DFT results

Zr4InAl (P-6m2, hexagonal) / WC / N(E) within ~0.2 eV of EF: 1.009 states/eV per atom
Mn2CoSn (F-43m, cubic) / DFT-PBEsol (remark: doubtful) / N(E) within ~0.2 eV of EF: 1.067 states/eV per atom / average Fermi velocity: 1.023 10⁵ m/s / spin polarization near the Fermi level: 85.57 % / largest atomic spin magnetic moment: 2.970 μ_B
NiAs-type TiAs, 4 GPa / optB88-vdW / N(E) within ~0.2 eV of EF: 0.822 states/eV per atom / average Fermi velocity: 2.908 10⁵ m/s
ZrSn2CuN (P4/mmm, tetragonal) / DFT (r2SCAN) (remark: doubtful) / N(E) within ~0.2 eV of EF: 0.423 states/eV per atom
Zr3Mg2 (R-3m, rhombohedral), same cell size and shape as Ti3Mg2 / DFT (LDA) / N(E) within ~0.2 eV of EF: 1.120 states/eV per atom
ZrIr2Ga (P4/mmm, tetragonal) / vdW-DF2 / N(E) within ~0.2 eV of EF: 0.390 states/eV per atom
ZrHfPt (P4/nmm, tetragonal), same cell size and shape as ZrTiPt / MS1 (remark: doubtful) / N(E) within ~0.2 eV of EF: 0.484 states/eV per atom
CaFeO3 (Pm-3m, cubic), same cell size and shape as BaFeO3 / rVV10+U / N(E) within ~0.2 eV of EF: 0.356 states/eV per atom / spin polarization near the Fermi level: -7.26 % / largest atomic spin magnetic moment: 3.739 μ_B [experiment: CaFeO3 (Pnma): ordered moment 3.5 μB (for Fe, the larger of two Fe moments, in a spiral model, at 15 K, by neutron diffraction, on a powder)]
MgHf3C (Pm-3m) / r2SCAN+SOC / N(E) within ~0.2 eV of EF: 0.412 states/eV per atom
ε-Cu3Sn (Pmmn), -3.6% biaxial strain in the (010) plane, other dimensions held / TM / N(E) within ~0.2 eV of EF: 0.247 states/eV per atom
TiMoSi3C5 (P3m1, trigonal) / MS2 / N(E) within ~0.2 eV of EF: 0.302 states/eV per atom
Mg2Y (Fd-3m, cubic) / PBEsol+SOC (remark: doubtful) / N(E) within ~0.2 eV of EF: 1.111 states/eV per atom
Ti2NbBi (P4/mmm, tetragonal) / LAK / N(E) within ~0.2 eV of EF: 0.836 states/eV per atom / average Fermi velocity: 3.165 10⁵ m/s
InMg (P4/mmm, tetragonal) / TPSS / N(E) within ~0.2 eV of EF: 0.397 states/eV per atom
LaFe2In2B (P4/mmm, tetragonal) / SOGGA / N(E) within ~0.2 eV of EF: 0.706 states/eV per atom
Sm2ZnAl (P4/mmm, tetragonal) / PBEsol+SOC / N(E) within ~0.2 eV of EF: 4.133 states/eV per atom / largest atomic spin magnetic moment: 5.441 μ_B / maximum on-site orbital magnetic moment (absolute value): 1.667 μ_B
Mo2Ru4AgAl (R-3m, rhombohedral), -1.2% uniaxial deformation along [0001] / DFT-PBEsol / N(E) within ~0.2 eV of EF: 0.355 states/eV per atom / E(ε) − E(0): 2.040 meV per atom / σ (uniaxial, tension positive): -3.831 GPa
HfZrAuZn (P4mm, tetragonal) / DFT (r2SCAN) / N(E) within ~0.2 eV of EF: 0.827 states/eV per atom / average Fermi velocity: 2.724 10⁵ m/s / orientationally averaged unscreened plasma frequency: 3.382 eV / intraband plasma energy for polarisation parallel to the basal plane: 3.670 eV / Drude plasma energy ħω_p along the c axis: 2.717 eV / (ρλ)_avg over directions: 13.97 10⁻¹⁶ Ω m²
CaMgZn (I4mm, tetragonal), same cell size and shape as CaMgCu / SCAN / N(E) within ~0.2 eV of EF: 0.475 states/eV per atom / average Fermi velocity: 6.646 10⁵ m/s
Hf2W2CN2 (Imm2, orthorhombic) / DFT (r2SCAN) / N(E) within ~0.2 eV of EF: 0.439 states/eV per atom
Ti6O (P-31m, trigonal), +1.2% uniaxial deformation along [0001] / hybrid DFT (HSE06) / N(E) within ~0.2 eV of EF: 0.461 states/eV per atom / E(ε) − E(0): 1.830 meV per atom / σ (uniaxial, tension positive): 3.312 GPa
NbZrGe2As2 (P4mm) / WC / N(E) within ~0.2 eV of EF: 0.256 states/eV per atom
MgWRh2 (P4/mmm), +4.5% biaxial strain in the (100) plane / hybrid DFT (HSE06) / N(E) within ~0.2 eV of EF: 0.526 states/eV per atom / average in-plane stress (σxx + σyy)/2 (tensile > 0): 13.89 GPa
GaBAsSb (Pmm2, orthorhombic), 1.5 GPa / TPSS / N(E) within ~0.2 eV of EF: 0.045 states/eV per atom
TiGe2 (I4/mmm, tetragonal) / rSCAN / N(E) within ~0.2 eV of EF: 0.875 states/eV per atom / average Fermi velocity: 4.514 10⁵ m/s
Mo2Ag2Cu (I4mm, tetragonal), +2.4% uniaxial deformation along [001] / HISS / N(E) within ~0.2 eV of EF: 0.573 states/eV per atom / E(ε) − E(0): 2.621 meV per atom / σ (uniaxial, tension positive): 0.583 GPa
ZrAuGe2 (P4/mmm, tetragonal) / TPSS (remark: doubtful: the k-mesh, or the interpolation on it, may be too coarse) / N(E) within ~0.2 eV of EF: 0.423 states/eV per atom
YPt5Al2 (I4/mmm, tetragonal) / optB86b-vdW+U / N(E) within ~0.2 eV of EF: 0.225 states/eV per atom
TiPt2S2Se4 (P3m1), -1% biaxial strain in the (0001) plane / rVV10 / N(E) within ~0.2 eV of EF: 0.276 states/eV per atom / E(ε) − E(0): 1.973 meV per atom / average in-plane stress (σxx + σyy)/2 (tensile > 0): -1.492 GPa
Ca2Au (I4/mmm, tetragonal) / hybrid DFT (HSE06) (remark: doubtful) / N(E) within ~0.2 eV of EF: 0.596 states/eV per atom / average Fermi velocity: 5.973 10⁵ m/s
Ta2Si (I4/mcm), +2.4% biaxial strain in the (110) plane / optB88-vdW / N(E) within ~0.2 eV of EF: 0.599 states/eV per atom / E(ε) − E(0): 20.94 meV per atom / average in-plane stress (σxx + σyy)/2 (tensile > 0): 8.310 GPa
WNi2 (Immm), +2% biaxial strain in the (001) plane / OFR2 / N(E) within ~0.2 eV of EF: 0.619 states/eV per atom / average Fermi velocity: 4.185 10⁵ m/s